DFT results

Be3CrN4 (Pmn21)
functional: DFT-HSE06
theoretical minimum vertical gap between the valence and conduction bands: 3.15 eV

K2Ti3CuAs4 (C222)
functional: the learned potential PET-MAD, at its own relaxed structure and not DFT's
MLIP-relaxed volume: 24.10 Å³/atom
MLFF-predicted E_form after MLFF relaxation: -0.770 eV per atom
MLIP energy above competing phases (MLIP-relaxed structures): 94 meV per atom

Eu2AlF7 (C2/m)
functional: DFT-PBE
theoretical energy gap: 0.3 eV

RaCl2 (Fm-3m)
functional: DFT-PBE
magnetization M: 0.0 μ_B/atom

Cs3Ni2O4 (Cmcm)
functional: r²SCAN+rVV10
E_f: -1.4 eV per atom

NaFeS2 (Pbca)
functional: DFT-r2SCAN
crystal density: 2.66 g/cm3
energy relative to the most stable decomposition products: -4 meV per atom
cohesive energy (E_coh): 3.82 eV per atom

KTaF6 (Cmcm)
functional: DFT-PBE
volume: 28 Å³/atom

NaBaAs (P6_3/mmc)
functional: DFT-PBE
E_f: -0.8 eV per atom

Sc2Ni2AsP (Pmn2_1)
functional: DFT-r2SCAN
magnetization M: 0.0 μ_B/atom

Na2BeB2O5 (Fdd2)
functional: DFT-r2SCAN
theoretical minimum vertical gap between the valence and conduction bands: 5.34 eV

Na4Pt4AgSn (C2)
functional: DFT-r2SCAN
magnetization M: 0.0 μ_B/atom

Li2MnF4 (Aea2)
functional: a learned potential, harmonic, on a structure that the potential relaxed and DFT didn't
MLIP-predicted lowest ω_opt(Γ) (< 0 if imaginary): 48 cm⁻¹
highest zone-centre mode wavenumber from an ML force field neglecting LO/TO splitting: 563 cm⁻¹
lowest phonon frequency at cell-doubling wavevectors from a machine-learning potential (negative if imaginary): 67 cm⁻¹
wavenumber of the largest imaginary mode from a machine-learned force field (written as negative, 0 if absent): 0 cm⁻¹
highest phonon frequency from a machine-learned interatomic potential: 638 cm⁻¹
first moment of the normalised phonon DOS from a machine-learned potential: 307 cm⁻¹

VO (Pmmn)
functional: DFT-r2SCAN
crystal density: 5.72 g/cm3
cohesive energy (E_coh): 5.98 eV per atom
measured: VO (Fm-3m): density 5.758 g/cm³, cohesive energy 1195 kJ/mol (heats of formation)

CuI (P3m1)
functional: DFT-HSE06
theoretical minimum vertical gap between the valence and conduction bands: 2.95 eV
measured: CuI (F-43m): band gap 3.0 eV (approximate)

tetragonal CoSe (P4/nmm)
functional: r²SCAN+rVV10
magnetization M: 0.0 μ_B/atom

Nb5Ga3 (I4/mcm)
functional: DFT-r2SCAN
volume: 17 Å³/atom
measured: volume 16.78 Å³/atom (diffraction)